Simulation summary

GLLB-SC predicts that SnSi5C6 (P3m1, #156) has a hole effective mass (harmonic mean over directions) of 0.675 m_0. PBE gives Hf3Zr3N4 (C2/m) (+3% uniaxial strain along [001]) a volume per atom of 14.5 Å³ per atom. HSE06@PBE gives H4SnN2F2 (C2/m, #12) a theoretical minimum direct band gap of 4.677 eV. PBE+D3 gives cubic perovskite cesium cadmium chloride a volume per atom of 29.8 Å³ per atom. Experiment gives it a volume of 28.12 Å³/atom (diffraction). PBE gives hcp cadmium (P63/mmc, #194) (remark: without LO-TO splitting) an ω_max(Γ) of 88 cm⁻¹. PET-OMat-S (machine-learned potential) gives Cu2SSe (P3m1, #156) (at 10 GPa) a volume per atom of 16.7 Å³ per atom. r2SCAN gives TiTaCoAl3 (Amm2) a maximum first-shell Ta–neighbour separation r_max of 2.978 angstrom. Tersoff (force field) gives hexagonal-diamond germanium (P63/mmc, #194) (under +2.4% shear between [11-20] and [0001]) a frequency of the lowest Γ-point optical mode (negative values denote imaginary frequencies) of 109.9 cm⁻¹. rigid-ion Morse (force field) predicts that titanium orthosilicate (F-43m, #216) (remark: without LO-TO splitting) has an ω_max(Γ) of 1057 cm⁻¹. vdW-DF gives W3MoSe8 (Pmm2, #25) ((010) in-plane biaxial strain of +0.75%) a theoretical minimum direct band gap of 1.220 eV. PBE gives MgZn2O3 (Cm, #8) (+2% uniaxial strain parallel to [010]) a hole effective mass (harmonic mean over directions) of 0.690 m_0, a total energy per atom referenced to zero strain of 1.760 meV per atom and a σ (uniaxial, tension positive) of 2.365 GPa. PBEsol gives CoPt2NiAl4 (Pm, #6) a density of states within about 0.2 eV of the Fermi energy of 0.304 states/eV per atom.